Computed values

- AlInSb2 (space group P-4m2): PET-OMAD-S (machine-learned potential) average volume per atom 32 A^3/atom
- hydrophilite (CaCl2): PBE0@PBE calculated energy gap 8.0 eV [measured: band gap 10.5 eV (single crystal, XPS and quantum yield)]
- K2NiF4-type Ba2SnO4, at 1.5 gigapascals: PET-MAD-S 1.6 (machine-learned potential) average volume per atom 16 A^3/atom [measured: Ba2SnO4 (I4/mmm) at ambient pressure: volume 16.17 Å³/atom (diffraction)]
- face-centered cubic Ir: GFN1-xTB (tight binding) polycrystalline longitudinal sound velocity 4.129 km s⁻¹, polycrystalline transverse sound velocity 2.284 km s⁻¹, Debye characteristic temperature from elastic data 305.5 K [measured: longitudinal speed of sound 5.38 km/s (298 K), transverse speed of sound 3050 m/s (fcc), Debye temperature 420 K (calorimetric, fit of specific heat)]
- vacancy-ordered double perovskite Rb2TiCl6 (space group Fm-3m): r²SCAN average volume per atom 28 A^3/atom [measured: volume 27.13 Å³/atom (diffraction)]
- Ge1 Si1 Sn2 (space group P-4m2): GGA-PBEsol G_VRH 32.88 GPa, polycrystalline Young's modulus (Hill) 82.46 GPa, stiffness matrix element C11 103.3 GPa, stiffness matrix element C12 25.00 GPa, stiffness matrix element C13 39.74 GPa, stiffness matrix element C33 87.15 GPa
- Ga2InN3 (space group I-4m2): GGA-PBEsol polycrystalline transverse sound velocity 3.550 km s⁻¹, Debye characteristic temperature from elastic data 505.9 K
- B4 P3 Sb1 (space group P-43m): PBEsol+D3(BJ) (remark: doubtful: it includes the strain energy of another functional's geometry) E_mix (ref. BP and BSb, both F-43m) 105.3 meV per atom
- barium germanide (BaGe2) (space group P-3m1): PET-OMAD-S (machine-learned potential) stiffness matrix element C44 41.74 GPa, Poisson's ratio (Hill) 0.243, polycrystalline longitudinal sound velocity 3.782 km s⁻¹, polycrystalline transverse sound velocity 2.204 km s⁻¹, Debye characteristic temperature from elastic data 242.8 K
- δ-TiH2 (space group Fm-3m): GGA-PBEsol N(E) within ~0.4 eV of E_F 0.445 states/eV per atom, highest Γ-point phonon frequency of the simulation cell 1355 cm⁻¹
- BaAlGa intermetallic (space group P-6m2): PET-OMAD-S (machine-learned potential) bulk modulus K 35 GPa
- ScGaN2 (space group R-3m): optB86b-vdW conduction-band effective mass 0.51 m₀
- Be (space group P63/mmc): LAK N(E) within ~0.2 eV of E_F 0.063 states/eV per atom
- half-Heusler LiZnAs (space group F-43m): GW (G0W0 from PBE) calculated energy gap 1.4 eV [measured: band gap 1.51 eV]
- zircon-type HfSiO4: r²SCAN E_form -3.5 eV per atom [measured: formation enthalpy -2050.6 kJ/mol (hafnon (zircon structure), 298 K, drop solution calorimetry)]
- AlB2-type VB2 (space group P6/mmm), at 10 gigapascals: DFT-LDA average volume per atom 7 A^3/atom [measured: VB2 (P6/mmm) at ambient pressure: volume 7.82 Å³/atom (diffraction)]